* hcp Sc in P63/mmc, no spin: PBE calculated bandgap energy 0.0 eV; vs measured: Sc (P63/mmc): band gap 0 eV (a metal, no gap)
* Cl1 N1 Zr1 in P-3m1, No. 164: HSE06 calculated bandgap energy 2.1 eV; vs measured: Cl1 N1 Zr1 (R-3m): band gap 2.5 eV
* Al1 Br1 O1 in Pca2₁, No. 29: GW (G0W0@r2SCAN) calculated bandgap energy 6.2 eV
* strontium cadmium arsenide (Sr₂CdAs₂) in Cmc2₁, No. 36: r2SCAN calculated bandgap energy 1.0 eV
* rubidium calcium hafnium nitride (Rb₂CaHf₁₁N₁₆) in P2/m, No. 10: r2SCAN calculated bandgap energy 0.3 eV
* Rb2SeCl6 in Fm-3m: HSE06 calculated bandgap energy 3.1 eV
* CsAu₃Sn₄ intermetallic in P-3m1, No. 164: r2SCAN calculated bandgap energy 0.0 eV
* barium neodymium copper oxide (BaNd₂CuO₅) in P4/mbm, No. 127: HSE06 (remark: 4f levels left out) calculated bandgap energy 3.6 eV